Simulation summary

* Ag2ZnPbS4 in I-4, -0.5% biaxial strain in the (001) plane: r2SCAN V/N 23.7 Å^3/atom
* ZnCd2Mg3Se6 in P-4m2: r2SCAN V/N 26.5 Å^3/atom
* ZrHfSe2Te2 in Pm: HSE06+D3(BJ) V/N 25.9 Å^3/atom
* TiO2 in I4/mmm: r2SCAN V/N 25.0 Å^3/atom; vs measured: TiO2 (P42/mnm): volume 10.41 Å³/atom (diffraction)
* SrBaF2 in R-3m, +3% biaxial strain in the (0001) plane: optB86b-vdW V/N 29.0 Å^3/atom
* GaCu2Mn in Fm-3m: PBEsol V/N 12.5 Å^3/atom
* InPtMg in F-43m: HSE06 V/N 21.2 Å^3/atom
* AuTa3 in Cmmm: EAM (force field) (remark: doubtful: it relaxed to a cell whose proportions differ from the given one's by over 8%) V/N 18.2 Å^3/atom; vs measured: AuTa3 (Pm-3n): volume 17.78 Å³/atom (diffraction)
* Al9Nb2Ti in Fmmm: PBEsol V/N 15.6 Å^3/atom
* ZnCd3Se4 in P-4m2: r2SCAN V/N 27.2 Å^3/atom
* Pb4SSe2Te in R3m: PET-OMAD-S (machine-learned potential) V/N 28.9 Å^3/atom
* Cu2Cd2SiGe in P-6m2: HSE06 V/N 17.5 Å^3/atom
* Al3Cu2PtIr2 in Cmm2: HSE06 V/N 13.6 Å^3/atom
* Ag3AuPt2 in P4/mmm, at 3 GPa: vdW-DF-C09 V/N 16.0 Å^3/atom
* AgRhMo6 in Pm-3: BEEF-vdW V/N 15.9 Å^3/atom
* ZrSi in Fm-3m: MS2 V/N 19.5 Å^3/atom; vs measured: ZrSi (Cmcm): volume 17.49 Å³/atom (diffraction)
* AgKSe in P4/nmm: PBEsol V/N 25.1 Å^3/atom; vs measured: volume 25.84 Å³/atom (diffraction)
* Cs3H2F in P-3m1: vdW-DF-cx V/N 29.4 Å^3/atom
* L12 PtPd3 in Pm-3m: PBEsol V/N 14.6 Å^3/atom
* AuTa in Cmme: MACE-MPA-0 (machine-learned potential) V/N 18.0 Å^3/atom
* scheelite-type HfSiO4 in I41/a: MACE-MPA-0+D3(BJ) (machine-learned potential) V/N 9.8 Å^3/atom; vs measured: HfSiO4 (I41/amd): volume 10.73 Å³/atom (diffraction)
* InAlZr8 in P4/m: TM V/N 21.9 Å^3/atom
* Mo3WSSe7 in P3m1, at 4.5 GPa: GFN1-xTB (tight binding) V/N 18.0 Å^3/atom
* Na2K3RbAs2 in P3m1, -2% uniaxial strain along [11-20]: N12-SX V/N 32.2 Å^3/atom